Within PET-OMAD-S (machine-learned potential), matlockite-type BaFI in P4/nmm is found to have a G_VRH of 13.02 GPa, a VRH-averaged elastic modulus E of 34.02 GPa, an elastic constant C11 of 49.09 GPa, an elastic constant C12 of 21.62 GPa, an elastic constant C13 of 25.65 GPa and an elastic constant C33 of 29.42 GPa. In experiments on BaFI (P4/nmm), the C11 is 55.8 GPa (sound velocities) and the C33 is 31.9 GPa (sound velocities).
Within DFT (r2SCAN), CHfSiV in P4/mmm is found to have a frequency of the lowest Γ-point optical mode (negative values denote imaginary frequencies) of -264.2 cm^-1.